| compound | symmetry | system | functional | remark | result | expt. |
|---|---|---|---|---|---|---|
| Ru2Si3 (diruthenium trisilicide) | P-3m1, no. 164 | - | RPA@r²SCAN | - | E_form -0.28 eV/atom | - |
| Sr2SH2 | I4/mmm | - | PET-MAD-S 1.6+D3(BJ) (machine-learned potential) | - | E_form -1.37 eV/atom | - |
| K2Sn2Se5O | P1, no. 1 | - | hybrid DFT (HSE06) | - | theoretical lowest direct bandgap 2.362 eV | - |
| 2H-WSe2 | P63/mmc | at 1.5 GPa | r²SCAN+D3(BJ) | - | cell volume per atom 19.9 A^3/atom | WSe2 (P63/mmc) at ambient pressure: volume = 20.26 Å³/atom (diffraction) |
| zinc-blende CdS | F-43m | +0.5% uniaxial strain along [001] | LAK | - | theoretical lowest direct bandgap 1.742 eV | unstrained CdS (sphalerite, F-43m): band gap = 2.4 eV |
| In2S3 (indium sulphide) | R-3c, no. 167 | - | hybrid DFT (HSE06) | doubtful: it includes the strain energy of another functional's geometry | relative energy vs. the C2/m polymorph -7.12 meV per atom | - |
| ordered MoS0.5SeTe0.5 | Pm, no. 6 | biaxially strained by +2% in the (001) plane | DFT (LDA) | - | theoretical bandgap 0.55 eV | - |
| ordered Mg0.5Zn0.5O | P3m1, no. 156 | (1+1) SL | DFT-PBEsol | - | mean κ_lat (T = 300 K) 42.03 W/mK; lattice thermal conductivity perpendicular to the c axis at 300 K 46.52 W/mK; κph ∥ c at 300 K 33.05 W/mK; direction-averaged lattice contribution to the thermal conductivity at 300 K with every element isotopically pure 45.70 W/mK | - |
| alpha-Bi2SeO5 | Aem2 | +1.5% biaxial strain in the (001) plane | M06-HF | - | theoretical bandgap 10.32 eV | - |
| Nb2O5 | C2/m | +1.6% uniaxial strain along [100] | r²SCAN+rVV10 | doubtful: it relaxed to a cell whose proportions differ from the given one's by over 8% | strain-induced change in total energy 0.574 meV per atom; uniaxial stress (+ tensile, − compressive) 0.672 GPa | - |
| HfCuNi | I4mm, no. 107 | - | hybrid DFT (HSE06) | doubtful: it includes the strain energy of another functional's geometry | E_form -0.33 eV/atom | - |
| Ba2Te2SeS | P1 | +2.4% biaxial strain in the (001) plane | PET-OMat-S (machine-learned potential) | - | min. optical phonon freq. at Γ (imag. as negative) 24.24 cm^-1 | - |
| ordered In0.5Al0.5P0.75Sb0.25 | Amm2, no. 38 | - | PET-OMat-S (machine-learned potential) | - | bulk modulus B0 60 GPa | - |
| YGaAl3N5 | Imm2, no. 44 | +1.5% biaxial strain parallel to (100), zero out-of-plane strain | PBE0 | - | theoretical bandgap 3.81 eV | - |
| Y2RuSi | Amm2, no. 38 | - | DFT-PBEsol | - | E_form -0.63 eV/atom | - |
| LaPdAuAg | R3m, no. 160 | - | DFT (LDA) | - | cell volume per atom 21.0 A^3/atom | - |
| Hf2W3Pt | R-3m | - | MS2 | doubtful: it includes the strain energy of another functional's geometry | E_form -0.27 eV/atom | - |
| CdI2-type silicon(IV) sulfide | P-3m1, no. 164 | +1.2% [11-20]/[0001] shear strain | hybrid DFT (HSE06) | - | theoretical bandgap 2.25 eV | - |
| Pd5Ni | P4/mmm, no. 123 | - | DFT (r2SCAN) | - | cell volume per atom 14.3 A^3/atom | - |
| Ta2O5 (tantalum(V) oxide) | Cmmm, no. 65 | biaxially strained by +3.6% in the (100) plane | DFT (r2SCAN) | - | cell volume per atom 14.4 A^3/atom | unstrained Ta2O5 (Pmmm): volume = 12.73 Å³/atom (diffraction) |
| Li2CdSiS2Te2 | Fmm2, no. 42 | - | DFT-PBEsol | - | Voigt–Reuss–Hill shear modulus 14.18 GPa; Hill-averaged Young's modulus 37.35 GPa; highest zone-center phonon frequency of the computed cell 458.0 cm^-1; Poisson's ratio (Hill) 0.317; polycrystalline longitudinal elastic wave velocity vl 3.633 km/s; polycrystalline shear wave velocity 1.880 km/s | - |
| ordered Cd0.625Hg0.375S | P3m1, no. 156 | - | DFT (r2SCAN) | without LO-TO splitting | highest-frequency Γ mode without LO–TO splitting 293 cm^-1 | - |
| ZnAg | P4/nmm | - | DFT-PBEsol | doubtful | avg. Fermi velocity vF 11.34 10⁵ m/s | - |
| BaSnPbO3 | Cc, no. 9 | - | DFT-PBEsol | - | polycrystalline longitudinal elastic wave velocity vl 2.910 km/s; polycrystalline shear wave velocity 1.620 km/s; θD^el 195.2 K | - |
| ordered In1.5Al0.5Se3 | R3, no. 146 | biaxially strained by +0.75% in the (0001) plane | DFT-PBEsol | - | cell volume per atom 24.3 A^3/atom | - |
| LaAg3Zn2 | P6/mmm, no. 191 | - | BEEF-vdW | - | D(E) averaged from about 0.2 eV below to about 0.2 eV above EF 0.624 states/eV per atom | - |
| Ba2CdB2O6 | C2/m, no. 12 | - | BEEF-vdW | - | theoretical lowest direct bandgap 3.155 eV | - |
| MoPtTe4 | P-3m1 | - | rVV10 | - | net magnetization 0.03 μB/atom | - |
| Ruddlesden–Popper Sr4Ti3O10 | - | biaxially strained by -0.8% in the (110) plane | MACE-MPA-0 (machine-learned potential) | - | cell volume per atom 12.8 A^3/atom | - |
| Cd2Hg2ZnS5 | I-4m2 | -1.5% biaxial strain in the (001) plane | DFT-PBEsol | - | theoretical bandgap 0.42 eV | - |
| Nb3W5 | P4/mmm, no. 123 | - | DFT (r2SCAN) | - | phonon-limited in-plane resistivity ρab at 300 K 5.118 μΩ cm; c-axis resistivity due to electron-phonon scattering at 300 K 7.753 μΩ cm; total EPC strength λ 0.264; electron mean free path (EMFP) at 300 K 17.06 nm | - |
| hR24-tungsten triboride | - | - | rSCAN | - | cell volume per atom 9.1 A^3/atom | - |